Within PBEsol, a (10-10) slab of wurtzite AlN (slab thickness = 5.4 Å) (remark: doubtful: it includes the strain energy of another functional's geometry) is found to have a surface energy of 2.13 J/m2. A (010) slab of orthorhombic PtPdSi2 [Pmc21, #26] (slab thickness = 12.0 Å) was studied in PBEsol, where its E_vac − EF equals 4.82 eV. Within TASK, orthorhombic Zn4S3Se [Pmm2, #25] is found to have a reciprocal of the direction-averaged inverse hole effective mass of 0.436 mₑ. Within r2SCAN+rVV10, a two-dimensional structure of orthorhombic PdS2 (1 ML) is found to have a cleavage energy of 0.43 J/m2. A neutral zirconium-on-titanium antisite in orthorhombic ZrTiH2 [Pmmm, #47] (32-site supercell) was studied in r2SCAN+D3(BJ), where its DOS near EF (about ±0.4 eV) equals 0.525 states/eV per atom. Within revPBE, a (110) slab of rocksalt CaTe (slab thickness = 11.1 Å) (remark: doubtful: it includes the strain energy of another functional's geometry) is found to have a surface energy of 0.52 J/m2. In the lab, bulk NaNbO3 (Pbcm) shows a smallest direct gap of 4.45 eV (295 K, spectroscopic ellipsometry). Within HSE06@PBE, a (10-11) slab of ilmenite NaNbO3 (slab thickness = 17.7 Å) is found to have a theoretical lowest direct bandgap of 5.938 eV. Within optB88-vdW, orthorhombic YRe2SiC [Cmcm, #63] is found to have a DOS near EF (about ±0.4 eV) of 0.506 states/eV per atom.